Calculated properties

HSE run on Ti4InSnC2 [P-6m2, hexagonal] (remark: without LO-TO splitting) finished: highest zone-center phonon = 638 cm-1
GGA-PBEsol run on Ag2HgSnS2Se2 [C2, monoclinic] finished: volume = 26 Å³/atom
r2SCAN+D3(BJ) run on C2H6Mg [P21/c, monoclinic] finished: hole mass (harmonic mean over directions) = 2.161 m_e
OFR2 run on Pb2Sn2S3Te [Cm, monoclinic] finished: volume = 27 Å³/atom
r²SCAN run on Ti4Co5Al [P4/mmm, tetragonal] (remark: doubtful: it includes the strain energy of another functional's geometry) finished: formation energy = -0.5 eV/atom
GGA-PBEsol run on PbSnMgTe3 [C2, monoclinic] finished: reflectance at 589 nm = 62.41 %, refractive index at 589 nm = 5.252, extinction coefficient at 589 nm = 4.099, refractive index at 193 nm = 1.132, extinction coefficient at 193 nm = 2.112
r²SCAN run on MnPt7 [Cmmm, orthorhombic], (001) in-plane biaxial strain of -1.5% finished: magnetic moment = 0.6 μB/atom
HSE run on Ti4TaCrSi4 [P3m1, trigonal] (remark: doubtful) finished: formation energy = 0.1 eV/atom
r²SCAN run on Ca3Ga3Sn2VO14 [P321, trigonal] (remark: doubtful) finished: electron effective mass = 1.80 m_e
MACE-MPA-0 (machine-learned potential) run on CdGeN2 [I-42d] finished: bulk modulus = 145 GPa
SevenNet-0 (machine-learned potential) run on Ag2CuAu9 [C2/m, monoclinic], (100) in-plane biaxial strain of -0.75% finished: volume = 18 Å³/atom
SCAN+rVV10 run on Ba4SrO5 [I4/m, tetragonal] finished: volume = 20 Å³/atom
SCAN run on WMo8 [I4/mmm, tetragonal] finished: density of states within about 0.2 eV of the Fermi level = 0.533 states/eV per atom
HSE run on Sr2TaPt4Si3 [P-4m2, tetragonal] finished: calculated band gap = 0.0 eV
HSE06+BSE run on tetragonal SrTiO3 [I4/mcm, tetragonal], (110) in-plane biaxial strain of +0.75% finished: binding energy of the lowest direct exciton = 0.373 eV, refractive index at 589 nm with excitons = 2.501 [measured: unstrained SrTiO3 (cubic perovskite, Pm-3m): refractive index = 2.38 (single crystal, n0)]
PET-MAD-S 1.6 (machine-learned potential) run on Sr5Ga5Si [P-6m2] finished: formation energy = -0.5 eV/atom
r²SCAN run on SrAuAs [P63/mmc, hexagonal] finished: elastic constant C44 = 28.53 GPa, Poisson's ratio (Hill average) = 0.257, longitudinal speed of sound in a polycrystal = 3.751 km/s, transverse speed of sound in a polycrystal = 2.146 km/s, elastic Debye temperature = 243.3 K
HSE run on IrNiGe2Si2 [R-3m] (remark: doubtful: it includes the strain energy of another functional's geometry) finished: formation energy = -0.3 eV/atom
rMS-RPBEl run on Ta2MoSi2C5 [P3m1, trigonal], P3m1-ordered, unlike-pair fraction 36% (remark: doubtful: it includes the strain energy of another functional's geometry) finished: energy relative to the P3m1 order with 43% unlike pairs = -34.36 meV/atom
r²SCAN run on NpGa3 [P4/mmm], +2.25% uniaxial strain along [110] (remark: not the ground state) finished: magnetic moment = 0.0 μB/atom
HSE run on Mo6Co7 [R-3m] finished: volume = 13 Å³/atom [measured: volume = 12.90 Å³/atom (diffraction)]
GGA-PBEsol run on WMo6 [C2/m, monoclinic] finished: calculated band gap = 0.0 eV
PET-OMat-S (machine-learned potential) run on chalcopyrite CuGaTe2 [I-42d], +1% uniaxial strain along [110] finished: volume = 28 Å³/atom
HSE run on Cd4HgSe2Te3 [R3m, rhombohedral], uniaxially strained by +3.6% along [11-20], zero transverse strain finished: calculated band gap = 0.6 eV
MS-B86bl run on TaPd2Al [P63/mmc, hexagonal] (remark: doubtful: it includes the strain energy of another functional's geometry) finished: formation energy = -0.5 eV/atom
r²SCAN run on PdV7Ge4 [P-3m1, trigonal] finished: density of states within about 0.4 eV of the Fermi level = 0.902 states/eV per atom
r²SCAN run on CaLaMn4As4 [P4/mmm, tetragonal] finished: volume = 20 Å³/atom
PET-OMat-S (machine-learned potential) run on Cr2MoZn12 [I4/m] (remark: without LO-TO splitting) finished: highest zone-center phonon = 211 cm-1
SCAN run on BaPb2 [P6/mmm, hexagonal] (remark: doubtful: it includes the strain energy of another functional's geometry) finished: formation energy = -0.7 eV/atom
r2SCAN+D3(BJ) run on LaSi2 [I41/amd, tetragonal], same cell size and shape as YSi2 finished: density of states within about 0.2 eV of the Fermi level = 0.435 states/eV per atom
PBE0 run on Cs2La2TeSe3 [P3m1, trigonal], under biaxial strain of +3% in the (11-20) plane, other dimensions fixed finished: calculated smallest direct gap = 3.527 eV
r2SCAN-L run on CuAu5 [C2/m, monoclinic] finished: calculated band gap = 0.0 eV